At the GGA-PBEsol level, orthorhombic Pt<sub>3</sub>Pd<sub>3</sub>Ge<sub>2</sub>Si [Amm2] shows a room-temperature resistivity of 22 μΩ cm. According to PET-MAD-S 1.6 (machine-learned potential), trigonal MgCdZnO<sub>3</sub> [P3m1] (-1% biaxial strain in the (0001) plane) has an average lattice thermal conductivity at room temperature of 18.40 W/(m K), a 300 K lattice thermal conductivity (LTC) transverse to the c axis of 22.98 W/(m K), a phonon thermal conductivity along the c-axis at room temperature of 9.222 W/(m K) and an isotopically pure lattice thermal conductivity κ<sub>pure</sub> at room temperature, averaged over x, y and z of 19.71 W/(m K). At the r²SCAN+rVV10 level, Ni2Ge [P63/mmc] shows a volume of 11 A^3/atom. At the PET-OMat-S (machine-learned potential) level, orthorhombic Cu<sub>2</sub>CdTiS<sub>2</sub>Se<sub>2</sub> [Fmm2] (remark: without LO-TO splitting) shows a top zone-centre optical mode of 384 cm⁻¹. At the GGA-PBEsol level, hexagonal Mo<sub>6</sub>GeSi<sub>2</sub> [P-62m] shows a room-temperature resistivity of 95 μΩ cm. According to GGA-PBEsol, hexagonal Sc<sub>3</sub>CoAl<sub>3</sub>Sn<sub>2</sub> [P-62m] has a K<sub>0</sub> of 92 GPa. According to BLYP, tetragonal Co<sub>2</sub>HfGa [P4/mmm] (-1.5% biaxial strain in the (001) plane) has a DOS within ~0.2 eV of E<sub>F</sub> of 0.546 states/eV per atom and an average v<sub>F</sub> of 3.437 10⁵ m/s. According to SCAN, trigonal MgCd<sub>3</sub>S<sub>2</sub>Te<sub>2</sub> [P3m1] (remark: doubtful: it includes the strain energy of another functional's geometry) has a formation energy of -0.7 eV/atom. According to vdW-DF3-opt2, trigonal NbPt<sub>2</sub>S<sub>3</sub>Se<sub>3</sub> [P3m1] has a DOS within ~0.2 eV of E<sub>F</sub> of 0.302 states/eV per atom. At the SG4 level, LiSrP [P-6m2] (+2.4% biaxial strain in the (11-20) plane) shows a volume of 23 A^3/atom. At the GGA-PBEsol level, orthorhombic GaSc<sub>2</sub>AlN<sub>4</sub> [Pmmm] shows a K<sub>0</sub> of 218 GPa. At the r²SCAN level, orthorhombic TaVCN [Imm2] shows a formation energy of -0.7 eV/atom. At the r²SCAN+SOC level, tetragonal Ru<sub>2</sub>Ni<sub>3</sub>Ag [P4/mmm] shows a DOS within ~0.2 eV of E<sub>F</sub> of 1.221 states/eV per atom. At the GGA-PBEsol level, monoclinic MgZn<sub>4</sub>O<sub>5</sub> [C2/m] shows a calculated band gap of 1.4 eV. Measurements on Mg0.2Zn0.8O (wurtzite, P63mc) find a band gap of 3.58 eV (film, 300 K, UV-Vis transmittance and reflectance). At the HSE06 level, tetragonal FrK<sub>2</sub>TaO<sub>4</sub> [I-42m] (remark: without LO-TO splitting) shows a top zone-centre optical mode of 845 cm⁻¹. According to SCAN, tetragonal ScIn<sub>4</sub>N<sub>5</sub> [I-4m2] has a calculated lowest direct band-gap energy E<sub>dir</sub> of 0.587 eV.